First-principles data

Ag1 Sc1 Te2(11-20) slab in R3m, no. 160, slab thickness = 8.4 Å | mBEEF | electron affinity (EA): 4.32 eV
Cs1 Se4 Tl1 Y2(11-20) slab in P-6m2, no. 187, slab thickness = 6.2 Å | r²SCAN | average nearest-neighbor distance ⟨d_NN⟩: 2.895 Å | film thickness (nucleus to nucleus): 5.345 Å | shortest interatomic distance: 2.695 Å
alpha-cristobalite GeO2 in P41212, no. 92, Se substituting for O (Se(O)), sublattice concentration 1/16 | HSE06 | calculated widest gap in the density of states around E_F: 3.637 eV | calculated E_LUMO − E_HOMO: 3.637 eV; vs experiment: undoped GeO2 (rutile, P42/mnm): band gap 4.68 eV (10 K, optical absorption)
Cu1 Ga2 Mn1 Rh2 Ti2 in P-4m2, no. 115, neutral Cu vacancy (V(Cu)), 32-atom supercell | r²SCAN | average outward displacement of the defect's nearest neighbors: -0.022 Å | maximum atomic displacement in the host lattice: 0.084 Å
Pb3 S1 Se1 Te1(100) slab in C2/m, no. 12, slab thickness = 13.0 Å | GGA-PBEsol | calculated VBM–CBM gap: 0.50 eV
Cd1 Hg2 S2 Se1 in Cmc21, no. 36 | r2SCAN+SOC (remark: doubtful: the gap is so narrow that the bands may be inverted) | directional harmonic mean hole mass ⟨1/m_h*⟩⁻¹: 0.121 mₑ
Ag3 Rh1 Zn4 in P4/mmm, no. 123, neutral Zn vacancy (V(Zn)) (next to 8 Ag and 6 Zn), 32-atom supercell | r²SCAN | density of states within about 0.4 eV of the Fermi energy: 0.258 states/eV per atom
t-ZrO2 | HSE06 | cell volume per atom: 11.2 Å³ per atom; vs experiment: volume 11.13 Å³/atom (diffraction)